Simulation summary

formula & symmetry & case & functional & average volume per atom [Å³/atom] & expt. \\
\hline
ordered Mg$_{0.5}$Zn$_{0.5}$Ag$_3$ & P4/mmm & - & LDA & 15.9 & - \\
rock-salt AgF & Fm-3m & - & PBE+D3 & 15.8 & volume 14.89 Å³/atom (diffraction) \\
MgGe$_2$HfO$_5$ & P3m1 & - & rVV10 & 15.3 & - \\
YIn$_4$N$_5$ & C2/m & - & MACE-MPA-0 (machine-learned potential) & 13.4 & - \\
tantalum arsenide & P6$_3$/mmc & - & r²SCAN & 17.4 & - \\
PbHfO3 & P4mm & - & LDA & 13.7 & PbHfO3 (Pbam): volume 14.12 Å³/atom (diffraction) \\
Ba$_2$WCrO$_6$ & I4/mmm & - & PBE+U & 14.3 & - \\
GaBN$_2$ & P3m1 & - & SCAN & 8.8 & - \\
PtNi$_2$CuAl$_2$ & P4mm & - & PET-OMat-S (machine-learned potential) & 12.6 & - \\
Mg2ScSbO2 & I4/mmm & at 4 GPa & PET-OMAD-S (machine-learned potential) & 14.3 & - \\
ordered Ba$_{0.5}$Ca$_{0.5}$NbO$_3$ & P4/mmm & - & SevenNet-l3i5 (machine-learned potential) & 13.8 & - \\
ordered Zr$_{0.25}$Hf$_{0.75}$Si & Pmm2 & at 3 GPa & MACE-MPA-0 (machine-learned potential) & 17.4 & - \\
TiV$_2$Si$_6$ & C222 & - & PW91 & 13.3 & - \\
Y$_2$Sc$_3$N$_5$ & R-3m & -2.25% biaxial strain in the (10-10) plane & SevenNet-l3i5 (machine-learned potential) & 12.4 & - \\
Zr4Hf3N7 & C2/m & - & MACE-MPA-0 (machine-learned potential) & 12.0 & - \\
Ge$_7$C & Amm2 & - & PBEsol & 20.0 & - \\
BaSrHfSnO$_6$ & F-43m & - & TPSS & 14.2 & - \\
RbAgI2 & P-3m1 & at 4 GPa & PET-MAD-S 1.6 (machine-learned potential) & 32.6 & - \\
BaCaHf2O6 & P4/mmm & - & LDA & 13.6 & - \\
HfZrTiN$_3$ & Imm2 & +0.8% biaxial strain in the (001) plane & PBE & 11.3 & - \\
SnOHCl & Pmm2 & - & BLYP & 19.3 & - \\
yttrium niobate & P-4m2 & at 1.5 GPa & LDA & 10.8 & YNbO4 (C2/c) at ambient pressure: volume 12.36 Å³/atom (diffraction) \\
Au$_2$MgInSn & P-6m2 & - & MACE-MPA-0 (machine-learned potential) & 23.4 & - \\
indium phosphide & R-3m & - & PBE+D3(BJ) & 25.9 & InP (F-43m): volume 25.27 Å³/atom (diffraction) \\
Sn$_5$Si$_7$ & Cm & +2% biaxial strain in the (001) plane & PBEsol & 26.2 & - \\
lead(II) oxide & Pmn2$_1$ & +1.5% biaxial strain in the (010) plane & r2SCAN+rVV10 & 19.1 & unstrained PbO (P4/nmm): volume 19.68 Å³/atom (77 K, diffraction) \\
IrO2 & P42/mnm & - & r2SCAN+rVV10 & 10.7 & volume 10.68 Å³/atom (diffraction) \\
ordered InSb$_{0.5}$As$_{0.5}$ & F-43m & - & PBEsol & 31.1 & - \\
BaPbZr$_2$O$_6$ & P4/mmm & -3% uniaxial strain along [110] & PET-OMAD-S (machine-learned potential) & 14.2 & - \\
PtNiSi & F-43m & - & MACE-MPA-0 (machine-learned potential) & 14.8 & - \\
ordered Ga$_{0.25}$Al$_{0.75}$N & R-3m & +0.75% biaxial strain in the (11-20) plane & PBE & 8.9 & - \\
w-boron nitride & - & - & SCAN & 5.9 & BN (F-43m): volume 5.91 Å³/atom (diffraction) \\